SnC5 in P3m1 by PET-MAD-S 1.6 (machine-learned potential) → enthalpy of formation 1.22 eV per atom
ZnIn2Pd in Pmm2 by MACE-MPA-0 (machine-learned potential) → enthalpy of formation -0.19 eV per atom
ordered Hf0.5Ti0.5O2 in Cm by r2SCAN meta-GGA → enthalpy of formation -3.49 eV per atom; vs measured: HfTiO4 (orthorhombic alpha-PbO2 type, disordered, Pbcn): formation enthalpy -2034 kJ/mol (powder, 298 K, oxide-melt solution calorimetry with tabulated oxide enthalpies)
NiPdIr2Si4 in Pm by r2SCAN meta-GGA → enthalpy of formation -0.63 eV per atom
Cd3Fe7Ba2O14 in C2/m by PBE+U → enthalpy of formation -1.64 eV per atom
AlRuLa2O6 in P4/mmm by MACE-MPA-0 (machine-learned potential) → enthalpy of formation -2.78 eV per atom
Al3Zr2C4 in P63/mmc by LAK (remark: doubtful: it includes the strain energy of another functional's geometry) → enthalpy of formation -0.59 eV per atom
Sn5Si3 in Cm by optB88-vdW → enthalpy of formation 0.18 eV per atom
GeSnO3 in Amm2 by r2SCAN meta-GGA → enthalpy of formation -1.41 eV per atom
Ti2LuLaO6 in I-42m by SevenNet-l3i5 (machine-learned potential) → enthalpy of formation -3.15 eV per atom
PbSnBa2O6 in P4/mmm by SCAN (remark: doubtful: it includes the strain energy of another functional's geometry) → enthalpy of formation -2.20 eV per atom
Ti2CS in P63/mmc by DFT (PBEsol) → enthalpy of formation -1.40 eV per atom